half-Heusler PtYbSb / HSE / E_form -1.0 eV per atom
A15 trichromium silicide / HSE / D(E) averaged from about 0.4 eV below to about 0.4 eV above EF 0.449 states/eV per atom
AgCaSr (Cmcm, orthorhombic) / GGA-PBEsol / E_form -0.1 eV per atom
ZrNbMo2Ge2 (Pmn21) / r²SCAN / calculated band gap 0.0 eV
BiK2SbS2Te2 (Pm, monoclinic), SL with (m, n) = (1, 1) / GGA-PBEsol / electron band mass 0.18 m0
Si2SnGe (P-4m2, tetragonal), SL with (m, n) = (1, 1) / GFN1-xTB (tight binding) / incompressibility 74 GPa
bismuth selenochloride (P63mc, hexagonal) / GLLB-SC / calculated band gap 2.5 eV
MgAs2 (I4122, tetragonal) / DFT-LDA / incompressibility 44 GPa
WLaN2 (P4/mmm, tetragonal) / WC / calculated band gap 0.0 eV
Cd2SeS (P3m1, trigonal), SL with (m, n) = (2, 2) / GGA-PBEsol / G_VRH 15.97 GPa / Young's modulus (Voigt–Reuss–Hill average) 43.78 GPa / isotropic Poisson ratio (VRH) 0.371 / longitudinal sound velocity vl (polycrystalline) 3.844 km s⁻¹ / S-wave velocity of the polycrystalline material 1.742 km s⁻¹ / ΘD (elastic) 196.1 K
GaAg2 (Cmcm, orthorhombic) / r²SCAN / ρ_calc 9.350 g/cm3 / mean NN distance 2.823 Å / a-axis lattice constant 8.685 Å / unit-cell edge length b 5.042 Å / unit-cell parameter c 4.631 Å / average nearest-neighbor distance around Ga (CN = 12) 2.876 Å
RuPdBaSi2 (I-4m2, tetragonal) / GGA-PBEsol / reflectivity at 589 nm 47.06 % / 589 nm refractive index 3.084 / absorption index k at 589 nm 2.574 / 193 nm refractive index 1.787 / absorption index k at 193 nm 1.479
YLuH2ClI3 (P3m1), 2 + 2 superlattice / r²SCAN+D3(BJ) / calculated band gap 3.3 eV
InNb2Ta (P2/m, monoclinic), SL with (m, n) = (1, 1) / DFT-LDA / D(E) averaged from about 0.4 eV below to about 0.4 eV above EF 0.737 states/eV per atom
CoScBC (Pmm2, orthorhombic), SL with (m, n) = (1, 1) / GGA-PBEsol / ρ_calc 4.904 g/cm3 / mean NN distance 1.839 Å / a-axis lattice constant 3.228 Å / unit-cell edge length b 4.577 Å / unit-cell parameter c 5.807 Å / avg. NN distance (C) 1.376 Å
TaHfTe2Se2 (Cm, monoclinic) / vdW-DF3-opt1 (remark: doubtful: it includes the strain energy of another functional's geometry) / E_form -0.8 eV per atom
AlB2-type NbB2 (P6/mmm) / BEEF-vdW / incompressibility 288 GPa
ST12 silicon / HSE / volume 18 Å³ per atom; vs experiment: Si (Fd-3m): volume 20.02 Å³/atom (298 K, diffraction)
MgZn3Hg2Te2Se4 (Cm) / GGA-PBEsol / volume 27 Å³ per atom
Ni2FeNb (P4/mmm, tetragonal) / SCAN / D(E) averaged from about 0.4 eV below to about 0.4 eV above EF 0.586 states/eV per atom / degree of spin polarisation around EF -70.48 % / largest on-site spin moment 1.803 Bohr magnetons
BiZn2CdSb (P3m1, trigonal), SL with (m, n) = (1, 1) / DFT-LDA (remark: doubtful: it includes the strain energy of another functional's geometry) / E_form 0.1 eV per atom
V2IrRh (Cmmm), 1 + 1 superlattice / r²SCAN / volume 13 Å³ per atom
MoO2 (R3m) / LDA (VWN) / calculated band gap 0.6 eV
Cu2RbCsSSe (Amm2, orthorhombic), SL with (m, n) = (1, 1) / HSE / electron band mass 0.42 m0